Computed values

| Formula | Space group | Functional | Result | lab value |
|---|---|---|---|---|
| MgZrF6 | Fm-3m | DFT-r2SCAN | bulk modulus 82 GPa | - |
| MgV2Ni3Sb3 | Imm2 | DFT-r2SCAN | total magnetic moment per atom 0.00 μB per atom | - |
| Co$_3$O$_4$ | I$\bar{4}$, No. 82 | r2SCAN+U+rVV10 | max. atomic moment 2.75 μB; magnetic polarization J 0.38 T; energy by which FM order is favored over the best competing order -180 meV per magnetic atom | Co3O4 (spinel, Fd-3m): ordered moment = 3.4 μB (for Co, neutron diffraction) |
| LaRu$_2$P$_2$ | I4/mmm, No. 139 | DFT-PBEsol | ΔH$_f$ -1.09 eV atom⁻¹ | - |
| Fe$_3$Al$_3$O$_8$ | R$\bar{3}$m, No. 166 | DFT-PBE | max. atomic moment 3.54 μB; magnetic polarization J 0.00 T; absolute DOS spin polarization at E$_F$ 0.0 %; energy by which FM order is favored over the best competing order -17 meV per magnetic atom | - |
| Sm$_2$SCl$_4$ | C2/c, No. 15 | DFT-r2SCAN | ΔH$_f$ -2.60 eV atom⁻¹ | - |
| CaVHO$_2$ | I4/mcm, No. 140 | DFT-r2SCAN | max. atomic moment 1.21 μB; magnetic polarization J 0.00 T; energy by which FM order is favored over the best competing order -170 meV per magnetic atom | - |
| NaVO$_2$F$_2$ | P2$_1$, No. 4 | DFT-HSE06 | calculated lowest direct bandgap 4.45 eV | - |
| Ba$_2$CePdO$_6$ | Fm$\bar{3}$m, No. 225 | DFT-r2SCAN | volume 14.8 A^3/atom | - |
| K$_3$CuC$_4$ | Ibam, No. 72 | DFT-r2SCAN | density ρ 2.00 g/cc; energy above the lowest-energy combination of other phases 205 meV per atom; E$_{coh}$ 4.44 eV atom⁻¹ | - |
| Cs2NaInF6 | Fm-3m | DFT-HSE06 | volume 18.1 A^3/atom | volume = 17.65 Å³/atom (diffraction) |
| KCuZnS$_2$ | I$\bar{4}$m2, No. 119 | DFT-r2SCAN | ΔH$_f$ -0.91 eV atom⁻¹ | - |
| CrPO$_4$ | I4$_1$md, No. 109 | r2SCAN+U | volume 8.8 A^3/atom | CrPO4 (Imma): volume = 11.74 Å³/atom (diffraction) |
| MgCo2V2O8 | C2/m | r2SCAN+U | ΔH$_f$ -2.19 eV atom⁻¹ | - |
| CaTiO$_3$ | P4mm, No. 99 | DFT-r2SCAN | volume 11.7 A^3/atom | CaTiO3 (Pnma): volume = 11.17 Å³/atom (298 K, diffraction) |
| RaAc2O4 | I-42d | DFT-r2SCAN | ΔH$_f$ -3.19 eV atom⁻¹ | - |
| Zn$_3$Ga$_2$Te$_6$ | C2, No. 5 | DFT-r2SCAN | total magnetic moment per atom 0.00 μB per atom | - |
| TlBiSBr$_2$ | P2$_1$/m, No. 11 | rev-vdW-DF2 | calculated smallest direct bandgap minus fundamental bandgap of an isolated layer 0.00 eV; IP of the freestanding monolayer 6.75 eV; vacuum level difference across the freestanding monolayer 0.00 eV; calculated band gap increase from bulk to freestanding monolayer 0.05 eV; areal magnetization of an isolated monolayer 0 μB per nm² | - |
| Ba$_2$YNbO$_6$ | Fm$\bar{3}$m, No. 225 | DFT-HSE06 | calculated bandgap 4.50 eV | band gap = 3.8 eV (powder, diffuse reflectance) |
| Rb$_2$NaAs$_7$ | R3, No. 146 | HSEsol | calculated lowest direct bandgap 2.24 eV; density ρ 3.56 g/cc; energy above the lowest-energy combination of other phases 21 meV per atom | - |
| K$_2$HgO$_2$ | I4/mmm, No. 139 | DFT-HSE06 | calculated bandgap 3.37 eV | - |
| SmHg2Ga2 | I4/mmm | DFT-r2SCAN | volume 21.6 A^3/atom | - |
| SrS$_2$ | I4/mcm, No. 140 | r2SCAN+rVV10 | total magnetic moment per atom 0.00 μB per atom | - |
| RuMoF$_6$ | R$\bar{3}$, No. 148 | r2SCAN+rVV10 | density ρ 5.12 g/cc; energy above the lowest-energy combination of other phases 128 meV per atom; E$_{coh}$ 4.49 eV atom⁻¹ | - |
| TcO(SeO$_3$) | C2/m, No. 12 | r2SCAN+rVV10 | total magnetic moment per atom 0.00 μB per atom | - |
| Hf$_4$Re$_5$Co$_3$ | P6$_3$/mmc, No. 194 | the learned potential PET-OMATPES, at its own relaxed structure and not DFT's | MLIP-relaxed volume 15.73 A^3/atom; E$_f$ (MLIP energies, MLIP-relaxed geometries) -0.334 eV atom⁻¹; MLIP energy above competing phases (MLIP-relaxed structures) 79 meV per atom | - |
| Re$_2$OsC | P$\bar{6}$m2, No. 187 | DFT-r2SCAN | G-modulus 271.3 GPa; E 671 GPa | - |
| Cs$_2$MnSnTe$_4$ | Fddd, No. 70 | DFT-PBE | total magnetic moment per atom 0.00 μB per atom | - |
| Fe3CeSi2 | P6/mmm, hexagonal | DFT-r2SCAN | total magnetic moment per atom 0.00 μB per atom | - |
| ZrVF$_6$ | Fm$\bar{3}$m, No. 225 | a test of r2SCAN's magnetic order (no splitting calculated) | HSE06 mean altermagnetic band splitting 0.000 eV | - |
| NaAg(NO$_2$)$_2$ | Pmm2, No. 25 | DFT-r2SCAN | total magnetic moment per atom 0.00 μB per atom | - |
| NdSb$_4$Te$_4$ | P$\bar{3}$m1, No. 164 | r2SCAN+rVV10 | ΔH$_f$ -0.42 eV atom⁻¹ | - |